First-principles data

| Compound | Symmetry | Theory | Result | experiment |
|---|---|---|---|---|
| Sc3Zr2Al | Cmmm, #65 | r²SCAN | interband ε2 (0.5 eV) 66; interband ε2 (0.75 eV) 49; interband ε2 (1 eV) 45; interband ε2 (1.25 eV) 39; interband ε2 (1.5 eV) 32; interband ε2 (2 eV) 19 | - |
| BaGa2I8 | C2/m, #12 | r2SCAN+rVV10 | mean Bader basin volume (Ba) 31.0 Å³; mean Bader basin volume (Ga) 15.2 Å³; mean Bader basin volume (I) 51.0 Å³ | - |
| Hf5CrSb2 | I4/mcm, #140 | r²SCAN | formation energy -0.40 eV/atom | - |
| TiVAt6 | P-31m, #162 | r2SCAN+rVV10 | computed least direct gap 0.67 eV; computed band gap with spin-orbit coupling 0.00 eV | - |
| NbCoNiPt | Pmmm, #47 | r²SCAN | volume 13.3 Å³/atom | - |
| Hf4WZn3 | P4/mmm, #123 | r²SCAN | interband ε2 (3 eV) 17; interband ε2 (5 eV) 9.2 | - |
| CaNbF7 | P2_1/m, #11 | r2SCAN shifted to the HSE06 gap | refractive index at 589 nm (along b) 1.62; refractive index at 589 nm (perpendicular to the bc plane) 1.62; refractive index at 589 nm (along c) 1.64 | - |
| AgNpH2Cl8 | P-1 | r2SCAN+rVV10 | electron mass (along c) 1.4 m_e; electron mass (along [110]) 13 m_e | - |
| Y2ZrAs3 | I4/mmm, #139 | r²SCAN | wavelength (dip in reflectance) 720 nm; reflectance (dip in reflectance) 32 % | - |
| Sc8Fe2In | Imm2, #44 | r²SCAN | computed band gap 0.00 eV | - |
| Ti3Ir | Immm, #71 | r²SCAN | volume 15.6 Å³/atom | Ti3Ir (Pm-3n): volume 15.64 Å³/atom (diffraction) |
| Ag2AuGa8 | C2/m | r²SCAN | states at the Fermi level 0.29 per eV per atom | - |